How well do first-principles methods describe VO2 (P21/c)?

Curie-Weiss temperature. Calculations give 181 K with r2SCAN+U fit to orders. Experiment gives -720 K.

Volume. Calculations give 9.69 Å³/atom with PET-OMat-S (machine-learned potential), 8.763 Å³/atom with LDA, 9.004 Å³/atom with GGA-PBEsol, 10.93 Å³/atom with SCAN, 10.96 Å³/atom with HSE, 9.081 Å³/atom with r2SCAN+D3(BJ)-ATM, 10.98 Å³/atom with r²SCAN, 9.706 Å³/atom with MACE-MPA-0 (machine-learned potential), 11.04 Å³/atom with r2SCAN+U, 10.87 Å³/atom with r2SCAN+rVV10, 9.372 Å³/atom with GGA-PBE and 10.92 Å³/atom with r2SCANh. In the lab it is 9.79 Å³/atom (diffraction) and 9.84 Å³/atom (diffraction).

Formation energy. Calculations give -2.448 eV/atom with r2SCAN+U, -2.646 eV/atom with r2SCAN+rVV10, -2.607 eV/atom with r²SCAN, -2.393 eV/atom with GGA-PBEsol, -2.274 eV/atom with GGA-PBE, -2.649 eV/atom with SCAN, -2.587 eV/atom with HSE and -2.692 eV/atom with r2SCANh. Measurements give -713 kJ/mol, or -2.46 eV/atom (formation enthalpy, 298 K) and -718 kJ/mol, or -2.48 eV/atom (formation enthalpy, monoclinic, 298 K).

Debye temperature. Calculations give 708.4 K with PET-OMat-S (machine-learned potential) and 704.3 K with GGA-PBE. Measurements give 700 K (calorimetric, from heat capacity at 50-100 K, vacuum adiabatic calorimetry) and 750 K (semiconducting (low-temperature), 150 to 300 K, calorimetric, heat capacity).

Band gap. Calculations give 0.27 eV with SCAN, 0.10 eV with r2SCAN+rVV10, 1.42 eV with r2SCANh, 0.00 eV with revTPSS, 0.00 eV with r2SCAN+D3(BJ)-ATM, 0.13 eV with r²SCAN, 0.00 eV with LDA, 2.17 eV with HSE, 0.64 eV with r2SCAN+U, 0.00 eV with GGA-PBE and 0.00 eV with GGA-PBEsol. Experiment gives 0.6 eV (monoclinic M1) and 0.7 eV (300 K).

Density. Calculations give 4.18 g/cm³ with r²SCAN, 4.19 g/cm³ with HSE, 5.099 g/cm³ with GGA-PBEsol, 4.2 g/cm³ with r2SCANh, 4.16 g/cm³ with r2SCAN+U, 4.22 g/cm³ with r2SCAN+rVV10, 4.899 g/cm³ with GGA-PBE and 4.2 g/cm³ with SCAN. Experiment gives 4.65 g/cm³ (specific gravity).